At the r2SCAN+D4 level, CdBa<sub>2</sub>F<sub>6</sub> (space group P-3m1) (remark: doubtful) shows a hole mass (harmonic mean over directions) of 2.354 m_e.

According to HSE06 hybrid DFT, Ga<sub>3</sub>MgCa (space group I-4m2) (same cell size and shape as CaZnGa<sub>3</sub>) has a density of states within about 0.2 eV of the Fermi level of 0.193 states/eV per atom.

At the DSH level, Ag<sub>2</sub>PtNiO<sub>4</sub> (space group P2/m) (under uniaxial strain of +3% in the [010] direction) shows a theoretical smallest direct gap of 2.445 eV.

At the EAM (force field) level, CuMo<sub>3</sub> (space group Pm-3n) shows a longitudinal speed of sound in a polycrystal of 5.881 km/s, a transverse speed of sound in a polycrystal of 3.190 km/s and an elastic Debye temperature of 425.1 K.

According to r2SCAN meta-GGA, Zn<sub>3</sub>S<sub>2</sub>Te (space group I-4m2) has an energy of formation of -0.79 eV per atom.

At the DFT (PBEsol) level, GaTlMg<sub>2</sub>Li<sub>2</sub>O<sub>6</sub> (space group C2) ((001) in-plane biaxial strain of +1.5%, no out-of-plane cell relaxation) shows an energy relative to the unstrained cell of 4.203 meV/atom and a mean in-plane stress, positive in tension of 4.359 GPa.

According to WC, FeMnB<sub>2</sub> (space group Amm2) has a theoretical band gap of 0.00 eV.

According to EAM (force field), B19 NiTi (space group Pmma) (remark: doubtful: it relaxed to a cell whose proportions differ from the given one's by over 8%; without LO-TO splitting) has a top optical phonon of 307 cm⁻¹.

At the vdW-DF-cx level, AuPbSnBr<sub>7</sub> (space group P1) (remark: doubtful) shows a mean electron mass of 1.26 electron masses.

According to HISS, YScIn2N4 (space group P4mm) (-2% biaxial strain in the (001) plane) (remark: without LO-TO splitting) has a top optical phonon of 643 cm⁻¹.

At the r2SCAN+rVV10 level, Ir<sub>2</sub>LaP<sub>2</sub> (space group I4/mmm) (under 6 GPa pressure) shows a density of states within about 0.2 eV of the Fermi level of 0.484 states/eV per atom.

According to r2SCAN meta-GGA, Cu<sub>3</sub>Ge (space group P4/mmm) (same cell size and shape as Pd<sub>3</sub>Ge) has a resistivity at 300 K of 19.1 μΩ cm.

According to PET-OMat-S (machine-learned potential), CdLiCsSe<sub>2</sub> (space group I-4m2) has a bulk modulus of 21 GPa.

According to rev-vdW-DF2, AlAgO<sub>2</sub> (space group I-42d) has a theoretical band gap of 0.72 eV. Experimentally, AlAgO2 (Pna21) has a band gap of 2.95 eV (powder).

According to r2SCAN meta-GGA, KNO<sub>3</sub> (space group R3m) (ε<sub>biax</sub> = +1% in the (10-10) plane) has a lattice constant c of 8.779 Å, a density of 2.222 g/cm³, a mean distance to the nearest neighbour of 1.565 Å, a shortest distance from O to its first shell of neighbours of 1.260 Å, a longest distance from O to its first shell of neighbours of 1.262 Å and a strain normal to the (10-10) plane of -0.756 %. Experiment gives unstrained KNO3 (R3m) a = 5.47, c = 8.992 Å (298 K, diffraction). Experiment gives unstrained KNO3 (α, Pnma) a density of 2.11 g/cm³ (289 K).

According to r2SCAN+D3(BJ)-ATM+SOC, TlGaSrS<sub>4</sub> (space group P4/nbm) has a hole mass (harmonic mean over directions) of 1.038 m_e.

At the SevenNet-0 (machine-learned potential) level, ZrScF<sub>6</sub> (space group Fm-3m) shows an energy of formation of -3.59 eV per atom.

At the HSE06 hybrid DFT level, alpha-GaN shows a theoretical band gap of 3.25 eV. As measured, it has a band gap of 3.39 eV (bulk).

At the DFT (PBEsol) level, AlAg<sub>2</sub>BTeSe<sub>3</sub> (space group P1) (remark: doubtful) shows a static permittivity of 11.2.

According to BLYP, MoTaSi<sub>4</sub>C<sub>6</sub> (space group P3m1) has a density of states within about 0.4 eV of the Fermi level of 0.332 states/eV per atom.

According to r2SCAN meta-GGA, PdNb<sub>2</sub> (space group Fmmm) (ε<sub>biax</sub> = -1% in the (100) plane) (remark: without LO-TO splitting) has a top optical phonon of 236 cm⁻¹.

At the HSE06 hybrid DFT level, ZnBe<sub>3</sub>Se<sub>4</sub> (space group P-43m) (under 10 GPa pressure) shows a lowest optical phonon at the zone centre (negative if imaginary) of 100.6 cm⁻¹.

At the DFT (PBEsol) level, ordered Cs<sub>0.5</sub>K<sub>0.5</sub>TlO (space group Cm) (remark: doubtful) shows a hole mass (harmonic mean over directions) of 1.545 m_e.

At the HSE06 hybrid DFT level, PdNaCsH<sub>2</sub> (space group R3m) shows an energy of formation of -0.23 eV per atom.